Simulation summary

Within r2SCAN+rVV10, LuWSe2Br3 (P-3, No. 147) is found to have an atomic volume of 27 A^3/atom.

Within r²SCAN, LaHgCd (P-6m2, No. 187) is found to have an atomic volume of 27 A^3/atom.

Experimentally, SiO2 (P3221) has a volume of 13.03 Å³/atom (diffraction). SiO2 (I-42d) was studied in r²SCAN, where its atomic volume equals 15 A^3/atom.

RaB2S4 (I422) was studied in r²SCAN, where its atomic volume equals 23 A^3/atom.

Experiment gives BaS2 (C2/c) a volume of 29.04 Å³/atom (diffraction). Within HSE06, BaS2 (C2/c, No. 15) is found to have an atomic volume of 30 A^3/atom.

La2NiPd5 (P4/mmm, No. 123) was studied in r²SCAN, where its atomic volume equals 18 A^3/atom.

K3SbSe3S (R3c, No. 161) was studied in r2SCAN+rVV10, where its atomic volume equals 31 A^3/atom.

Within r2SCAN+rVV10, Ti2O3(CNO)2 (C2/m, No. 12) is found to have an atomic volume of 13 A^3/atom.

ordered Hf0.5Ti0.5Si (Amm2, No. 38) was studied in LDA, where its atomic volume equals 15 A^3/atom.

Within r²SCAN, SrCd4O5 (I4/m) is found to have an atomic volume of 14 A^3/atom.

Within r2SCAN+rVV10, cubic CsCaBr3 is found to have an atomic volume of 36 A^3/atom.

AgBSe2 (I-42d, No. 122) was studied in r2SCAN+rVV10, where its atomic volume equals 19 A^3/atom.

KLa2CuSeS3 (Cmcm, No. 63) was studied in r²SCAN, where its atomic volume equals 27 A^3/atom.

RbPtTl (P6_3/mmc, No. 194) (treated as non-magnetic) was studied in r²SCAN, where its atomic volume equals 33 A^3/atom.

Sr(BF4)(HF2) (P2, No. 3) was studied in r²SCAN, where its atomic volume equals 12 A^3/atom.

Within rev-vdW-DF2, Hg2HfCl6 (P-1) is found to have an atomic volume of 27 A^3/atom.

Within r²SCAN, ZnGa4P4S (Imm2, No. 44) is found to have an atomic volume of 20 A^3/atom.

Within r²SCAN, Ca2Pt2Hg (Immm, No. 71) is found to have an atomic volume of 22 A^3/atom.

LaVGe3 (P6_3/mmc, No. 194) was studied in r2SCAN+rVV10, where its atomic volume equals 19 A^3/atom.

Experiment gives KSbSe2 (P-1) a volume of 30.48 Å³/atom (diffraction). KSbSe2 (C2/c, No. 15) was studied in r2SCAN+rVV10, where its atomic volume equals 32 A^3/atom.

Within r²SCAN, ScRu2Si2 (Pbcm, No. 57) is found to have an atomic volume of 15 A^3/atom.

AgAl2AsTe2 (I-4m2, No. 119) was studied in r2SCAN+rVV10, where its atomic volume equals 28 A^3/atom.

In experiments on YMg2 (P63/mmc), the volume is 25.65 Å³/atom (diffraction). YMg2 (Fd-3m, No. 227) was studied in r²SCAN, where its atomic volume equals 26 A^3/atom.

In the lab, Cu3NbS4 (P-43m) shows a volume of 20.80 Å³/atom (294 K, diffraction). Within HSE06, sulvanite-type Cu3NbS4 is found to have an atomic volume of 22 A^3/atom.

Ni2In-type FeNiGe was studied in r²SCAN, where its atomic volume equals 12 A^3/atom.

PtGa4 (P4/mmm, No. 123) was studied in r²SCAN, where its atomic volume equals 19 A^3/atom.

Within r2SCAN+rVV10, NaLaGeI6 (P312, No. 149) is found to have an atomic volume of 40 A^3/atom.

Within r²SCAN, ScFe2Ir5 (I4/mmm, No. 139) is found to have an atomic volume of 14 A^3/atom.

When Sr2NI (R-3m) is measured, the volume is 26.69 Å³/atom (150 K, diffraction). Within HSE06+D3, Sr2NI (R-3m) is found to have an atomic volume of 25 A^3/atom.

Within r2SCAN+rVV10, Hf2ZrN3I3 (Pmmn, No. 59) is found to have an atomic volume of 24 A^3/atom.

When CaSc2S4 (Pnma) is measured, the volume is 20.63 Å³/atom (diffraction). Within r²SCAN, CaSc2S4 (Pnma) is found to have an atomic volume of 21 A^3/atom.

Within BEEF-vdW, CrB-type HfAl (Cmcm, No. 63) is found to have an atomic volume of 19 A^3/atom.